We ran DFT (PBEsol) on TiNi2In [Fm-3m] and found that its volume is 13.8 Å³ per atom. Experiment gives unstrained AlSb (F-43m) a volume of 28.86 Å³/atom (diffraction). We ran DFT (PBE) on AlSb ((110) biaxial strain, ε = +3%) and found that its volume is 31.5 Å³ per atom.